{"compound": "ordered Cd0.75Hg0.25Se", "space_group": "P3m1, #156", "system": "gallium substitutional on cadmium (Ga_Cd) (site 1 of 3), 1-in-12 replacement", "method": "DFT-PBEsol", "ΔE_sub [eV]": 0.54}
{"compound": "In6PAs5", "space_group": "P2", "system": "Te substituting for As (site 3 of 3), 1 in 10", "method": "PET-MAD-S 1.6+D3(BJ) (machine-learned potential)", "ΔE_sub [eV]": -0.17}
{"compound": "Ba3SSe2", "space_group": "P-6m2, #187", "system": "neutral selenium self-interstitial (Se_i), periodic cell with 36 atoms", "method": "HSEsol", "calculated largest eigenvalue gap in the neighborhood of the Fermi level [eV]": 2.324, "calculated E_gap (HOMO-LUMO) [eV]": 2.324}
{"compound": "KLaZr2O6", "space_group": "I-42m, #121", "method": "DFT-PBEsol", "calculated electronic band gap [eV]": 3.72}
{"compound": "Cs2Na2PBr", "space_group": "P4mm, #99", "system": "lead substitutional on sodium (Pb_Na), 12.5% Pb substitution", "method": "DFT-PBE", "lattice constant c [Å]": 8.986, "average of the 2 shortest interatomic distances from the doping site [Å]": 2.758, "relative change in volume per atom [%]": 3.479}
{"compound": "MgHg2S3", "space_group": "P3m1, #156", "method": "HSE06@PBE", "calculated electronic band gap [eV]": 1.15}
{"compound": "FeNbSe4", "space_group": "P-6m2, #187", "method": "PBE+D3(BJ)", "a-axis length [Å]": 3.365, "lattice constant c [Å]": 12.00}
{"compound": "wurtzite MgTe", "method": "HSE06@PBE", "calculated largest eigenvalue gap in the neighborhood of the Fermi level [eV]": 3.295, "calculated E_gap (HOMO-LUMO) [eV]": 3.295, "observed": "band gap = 3.49 eV (β, wurtzite, direct)"}
{"compound": "RuCoAl2", "space_group": "P4/mmm", "system": "(110) surface, 10.3 Å film", "method": "DFT-PBEsol", "workfunction [eV]": 4.90}
{"compound": "CeRuPO", "space_group": "P4/nmm", "system": "N substituting for O, 25% N", "method": "hybrid DFT (HSE06)", "remark": "doubtful", "M_tot per cell [Bohr magnetons]": 3.009}
{"compound": "Pb2SSe", "space_group": "P2/m", "system": "(110) surface, 3.7 Å film", "method": "DFT (LDA)", "ionization potential (IP) [eV]": 4.21}
{"compound": "YSc3InN5", "space_group": "Cm", "system": "neutral Sc vacancy (site 3 of 3), 30-atom cell", "method": "DFT-PBE", "remark": "doubtful", "M_tot per cell [Bohr magnetons]": 0.230, "largest atomic spin magnetic moment [Bohr magnetons]": 0.038}
{"compound": "GeSb2Te4", "space_group": "R-3m, #166", "system": "magnesium substitutional on antimony (Mg_Sb), 1-in-8 replacement", "method": "DFT (r2SCAN)", "N(E) within ~0.4 eV of EF [states/eV per atom]": 0.359}
{"compound": "CsCdBr3", "space_group": "P6_3/mmc, #194", "method": "DFT (LDA)", "remark": "doubtful: it includes the strain energy of another functional's geometry", "heat of formation [eV/atom]": -1.51, "observed": "formation enthalpy = -743 kJ/mol (powder, 298.1 K, solution calorimetry)"}
{"compound": "Pb3SSe2", "space_group": "Immm, #71", "method": "DFT (r2SCAN)", "mean atomic volume [Å3/atom]": 28.5}
{"compound": "chalcopyrite ZnSnP2", "space_group": "I-42d", "system": "(110) surface, 4.0 Å film", "method": "DFT-PBE", "ionization potential (IP) [eV]": 5.32, "observed": "ZnSnP2 (I-42d): ionisation energy = 5.2 eV"}